First-principles data

Formula & Space group & Case & Theory & Result & measured \\
\hline
TaNdO4 & P2/c & - & DFT (r2SCAN) & mean atomic volume 13 A^3/atom & TaNdO4 (C2/c): volume = 13.12 Å³/atom (diffraction) \\
AlZr4N3 & P63/mmc & - & r²SCAN+rVV10 & shear modulus 125 GPa; Young's modulus E 309 GPa & - \\
stannite-type SnHgCu2Se4 & - & (102)-oriented surface & DFT (r2SCAN) & r2SCAN-calculated adsorption energy E_ads for NH3 -1.16 eV & - \\
PdSi64 & P-43m & manganese interstitial defect (Mn_i) & r²SCAN, against HSE06's band edges & defect donor level below the conduction band edge 0.36 eV; deepest defect level measured from the nearest band edge 0.36 eV & - \\
Sc2S3 & Fddd & palladium incorporated on the scandium sublattice (Pd_Sc) & r²SCAN, against HSE06's band edges & defect donor level below the conduction band edge 1.10 eV; acceptor transition level relative to the valence band maximum 1.40 eV; deepest defect level measured from the nearest band edge 0.89 eV & - \\
La3Sb2S & Fddd & - & rev-vdW-DF2 & theoretical bandgap 0.0 eV & - \\
Ni2SiAs & Pbca & - & DFT (r2SCAN) & theoretical density 6.96 g cm⁻³; signed distance to the hull of all other phases (positive above) 46 meV/atom; cohesive energy per atom 4.59 eV atom⁻¹; D(EF) 0.36 per eV per atom & - \\
AlFe3Mn4 & Cm & (10-2)-oriented surface & DFT (r2SCAN) & surface energy γ 1.9 J/m^2 & - \\